| crystal | space group | theory | remark | average volume per atom [Å³ per atom] | observed |
|---|---|---|---|---|---|
| monoclinic Cu2ZnY2Se5 | Cm, #8 | r2SCANh | doubtful: it relaxed to a cell whose proportions differ from the given one's by over 8% | 25.9 | - |
| orthorhombic AlBN2 | Pmc21, #26 | DFT-r2SCAN | - | 8.0 | - |
| TiHfSi2 | Pmc21 | DFT-r2SCAN | - | 15.9 | - |
| zinc-blende InSb | F-43m | WC | - | 35.2 | volume 33.98 Å³/atom (diffraction) |
| SrPtAs | P63/mmc | PET-MAD-S 1.6 (machine-learned potential) | - | 23.9 | - |
| SnO2 | C2/m | OFR2 | - | 14.1 | SnO2 (P42/mnm): volume 11.92 Å³/atom (diffraction) |
| trigonal V3WGa2C2 | P3m1, #156 | r2SCAN+SOC | - | 12.1 | - |
| monoclinic Cd2Hg2S3Te | Pc, #7 | r2SCAN+D4 | - | 27.5 | - |